First-principles data

SnC(101̄0) surface (space group P6₃mc), H-capped slab of thickness 12.3 Å
functional: PBEsol
surface energy referenced to the bulk and molecular H₂: -0.168 J m⁻²

LiCoAs (space group P4/nmm), (100) surface, 5.6 Å film
functional: PBE
E_surf: 1.09 J m⁻²

L12 MnZn3 (space group Pm-3m)
functional: LDA
remark: not the ground state
average DOS within approximately ±0.2 eV of the Fermi level: 0.569 states/eV per atom
mean carrier speed at the Fermi energy: 5.158 10⁵ m/s
spin polarisation in the vicinity of the Fermi level: -34.75 %
highest spin magnetic moment among all atomic sites: 3.151 Bohr magnetons
observed: MnZn3 (α): ordered moment 2.5 μB (for Mn, neutron diffraction)

CdMgTe₂ (space group I4̄2d)
functional: PBE
cell volume per atom: 35.3 Å³ per atom

cubic SrF2 (space group Fm-3m), (311) surface, 10.6 Å film
functional: HSE06@PBE
VBM depth below vacuum: 8.72 eV
observed: SrF2 (Fm-3m): ionisation energy 10.96 eV (printed as work function, counted from valence band top)

WMoAl10 (space group P312), Ga substituting for Al (site 2 of 5), 1 in 30
functional: PBEsol
a: 4.880 Å
cell parameter along the c axis: 8.827 Å
average distance from the dopant site to its 12 nearest neighbors: 2.789 Å
per-atom volume change ΔV/V0: 0.041 %

Sn2Sb2Te5 (space group R3m), Mg substituting for Sb (site 1 of 2), 12.5% Mg
functional: r2SCAN+rVV10
a: 4.312 Å
cell parameter along the c axis: 54.81 Å
average distance from the dopant site to its 6 nearest neighbors: 2.986 Å
per-atom volume change ΔV/V0: -1.305 %

ilmenite-type MgSiO₃(0001) surface, 9.2 Å thick film
functional: PBE+D3(BJ)
VBM depth below vacuum: 5.30 eV

AlPO₄ (space group P2₁)
functional: PBE
cell volume per atom: 16.2 Å³ per atom
observed: AlPO4 (P3221): volume 12.88 Å³/atom (298 K, diffraction)

Na₄MgTe₂Cl₂ (space group I4/mmm)
functional: PBE+D3(BJ)
ΔEf: -1.26 eV per atom

Na₂CdSnS₄(001) surface (space group I4̄2m), 9.9 Å thick film
functional: PET-OMat-S (machine-learned potential)
E_surf: 0.65 J m⁻²

InGa3C3 (space group P-6m2), (11-20) surface, 3.4 Å film
functional: WC
remark: doubtful: it includes the strain energy of another functional's geometry
E_surf: 1.24 J m⁻²

W2MoS6 (space group Cm), neutral O interstitial, 27-atom cell
functional: PBE+D3(BJ)
computed width of the largest electronic gap close to EF: 0.821 eV
computed HOMO-LUMO energy gap ΔEHL: 0.821 eV

KNa (space group Pm3̄m)
functional: PET-OMat-S (machine-learned potential)
cell volume per atom: 54.1 Å³ per atom

HfZrO₄(100) surface (space group P2₁), 10.1 Å thick film
functional: HSE06@PBE
VBM depth below vacuum: 8.23 eV

MoSSe (space group P-3m1), sheet, 3 layers
functional: r2SCAN+D3(BJ)
remark: doubtful
EA: 4.44 eV

Ge₂CO₂ (space group I4̄m2)
functional: HSE06@PBE
computed E_gap: 2.74 eV

TiMo(100) surface (space group Cmmm), 6.3 Å thick film
functional: PBEsol
work function Φ: 3.72 eV

LiBiSeTe(100) surface (space group Pmn2₁), 6.7 Å thick film
functional: SCAN
remark: doubtful: it includes the strain energy of another functional's geometry
E_surf: 0.38 J m⁻²

ZrPI (space group P3m1)
functional: PET-OMat-S+D3(BJ) (machine-learned potential)
Voigt–Reuss–Hill shear modulus: 19.09 GPa
polycrystalline Young's modulus (Hill): 46.69 GPa
single-crystal elastic constant C11: 80.73 GPa
single-crystal elastic constant C12: 15.40 GPa
single-crystal elastic constant C13: 11.94 GPa
single-crystal elastic constant C33: 34.26 GPa

AuCuAl4 (space group I422)
functional: EAM (force field)
lowest zone-center optical phonon frequency (negative if imaginary): 14.45 cm^-1

Fe₂SeTe (space group P6̄m2)
functional: PBE
total magnetic moment per atom: 1.14 μB per atom

RuIr (space group P4/mmm)
functional: PBEsol
ΔEf: -0.03 eV per atom

TiBiRu₂O₆ (space group R3)
functional: PBEsol
cell volume per atom: 11.5 Å³ per atom